We ran PET-MAD-S 1.6 (machine-learned potential) on CdLiKTe$_{2}$ in P3m1 and found that its average volume per atom is 32 Å3/atom.

When GeSi3 in Cmcm (-1.5% biaxial strain in the (001) plane) is calculated with evGW@r2SCAN, the computed direct gap E$_{g}$,dir is 0.970 eV.

We ran DFT (PBEsol) on LaRu2SiAs in I4mm and found that its heat of formation is -0.9 eV atom⁻¹.

We ran DFT (r2SCAN) on Cd$_{2}$AsAt in I-42d and found that its average volume per atom is 35 Å3/atom.

When AgZrBa in P4/nmm is calculated with DFT (PBEsol) (remark: without LO-TO splitting), the highest-frequency Γ mode without LO–TO splitting is 153 cm⁻¹.

When MgNaAs in P4/nmm is calculated with BEEF-vdW, the average volume per atom is 23 Å3/atom. Experimentally, it has a volume of 23.18 Å³/atom (diffraction).

We ran DFT (PBEsol) on AlInB$_{2}$Sb$_{3}$P in Pmm2 and found that its heat of formation is 0.3 eV atom⁻¹.

We ran HSE06+BSE on tetragonal hafnium oxide ((110) plane strained biaxially by +3%) and found that its index of refraction n at a wavelength of 589 nm accounting for electron-hole attraction is 2.249. In experiments on unstrained HfO2 (phase not stated), the refractive index is 1.95 (infrared).

When CsMg4PAs2 in No. 123 ((100)-plane biaxial strain: +1%) is calculated with DFT (r2SCAN), the lowest optical-branch frequency at the BZ center (negative for an imaginary mode) is 37.67 cm⁻¹, the ε$_{∞}$ (isotropic average) is 6.170 and the static refractive index n(0) averaged over directions is 2.484.

When As2S3 in Pmn21 is calculated with PET-MAD-S 1.6+D3(BJ) (machine-learned potential), the lowest optical-branch frequency at the BZ center (negative for an imaginary mode) is 43.39 cm⁻¹.

We ran SOGGA11 on Cd$_{2}$CaRb$_{2}$Te$_{4}$ in C2/m and found that its heat of formation is -1.0 eV atom⁻¹.

We ran optB88-vdW on CuPdSc$_{2}$ in P4/mmm and found that its heat of formation is -0.7 eV atom⁻¹.

We ran hybrid DFT (HSE06) on In$_{5}$NP$_{3}$As in Imm2 (uniaxial [100] strain of -1%) and found that its computed E$_{g}$ is 0.5 eV.

We ran MGGAC on AgNiTe in F-43m and found that its computed E$_{g}$ is 0.0 eV.

We ran PET-OMat-S (machine-learned potential) on AlAgMgTe$_{3}$ in Cm and found that its lowest optical-branch frequency at the BZ center (negative for an imaginary mode) is 34.30 cm⁻¹.

When AgCs$_{3}$Te in P6$_{3}$/m (uniaxial ε_[0001] = -1.5%, ε$_{⊥}$ = 0) is calculated with DFT (r2SCAN) (remark: doubtful), the density of states within about 0.2 eV of the Fermi energy is 0.347 states/eV per atom.

When ZrNbAlC in P63mc is calculated with DFT (r2SCAN), the average volume per atom is 16 Å3/atom.

We ran DFT (r2SCAN) on Ga$_{2}$Ag$_{2}$LaSr in P-3m1 (uniaxial [11-20] strain of +2.4%) and found that its D$_{calc}$ is 6.394 g cm⁻³, its mean nearest-neighbour distance is 2.909 Å and its shortest bond length from Sr to its first coordination sphere is 3.430 Å.

When Rh3Ru in Pm-3m (on the lattice of Rh3Co) is calculated with DFT (PBEsol), the lowest optical-branch frequency at the BZ center (negative for an imaginary mode) is 199.6 cm⁻¹.

We ran DFT (PBEsol) on InGa2BPN3 in Cm and found that its computed E$_{g}$ is 0.0 eV.

When CdHg$_{2}$STe$_{2}$ in Cm is calculated with DFT (r2SCAN), the lowest optical-branch frequency at the BZ center (negative for an imaginary mode) is 19.29 cm⁻¹.

When RaAlInTe4 in I222 (-1.2% uniaxial strain along [100]) is calculated with hybrid DFT (HSE06), the longest center-to-vertex distance in the Ra coordination polyhedron is 3.727 Å and the strain averaged over the two transverse directions is 0.317 %.

We ran PBEsol+D3(BJ) on AgSbF6 in R-3 and found that its lowest optical-branch frequency at the BZ center (negative for an imaginary mode) is 74.53 cm⁻¹.

When Al8P7As in P3m1 (on the lattice of Ga8P7As) is calculated with DFT (LDA), the computed E$_{g}$ is 1.6 eV.

When NiPdGe in P4/nmm (uniaxial ε_[110] = +1.5%, ε$_{⊥}$ = 0) is calculated with PET-OMat-S (machine-learned potential), the strain energy is 2.232 meV per atom and the longitudinal stress in uniaxial tension (+) or compression (−) is 3.370 GPa.

When HfTeH$_{2}$ in R3m is calculated with DFT (PBEsol) (remark: doubtful: the gap is so narrow that the bands may be crossed or inverted), the computed direct gap E$_{g}$,dir is 0.697 eV.

When stannite-type SnHgCu$_{2}$Se$_{4}$ (uniaxial [110] strain of +1%) is calculated with hybrid DFT (HSE06), the computed direct gap E$_{g}$,dir is 0.293 eV. As measured, unstrained SnHgCu2Se4 (stannite, I-42m) has a band gap of 0.17 eV (300 K, direct).

When Cs$_{6}$Te$_{2}$SeS in P3 (constrained to the Fr$_{6}$Te$_{2}$SeS lattice) is calculated with hybrid DFT (HSE06), the computed E$_{g}$ is 2.6 eV.

When GaNi$_{6}$Hf in P4/mmm is calculated with DFT (LDA), the average volume per atom is 11 Å3/atom.

We ran DFT (PBEsol) on AlAgY in P-62m and found that its density of states within about 0.2 eV of the Fermi energy is 0.613 states/eV per atom, its G$_{Hill}$ is 37.17 GPa, its E$_{Hill}$ is 97.56 GPa, its elastic constant C$_{11}$ is 127.7 GPa, its elastic constant C$_{12}$ is 56.58 GPa and its elastic constant C$_{13}$ is 74.92 GPa.

When B1 aluminum nitride (uniaxial ε_[111] = +1.6%, ε$_{⊥}$ = 0) is calculated with PET-OMAD-S (machine-learned potential), the strain energy is 4.169 meV per atom and the longitudinal stress in uniaxial tension (+) or compression (−) is 9.994 GPa.

We ran DFT (PBEsol) on Ga$_{2}$Cd$_{4}$AgNaSe$_{8}$ in Pm (remark: doubtful) and found that its low-frequency dielectric constant is 11.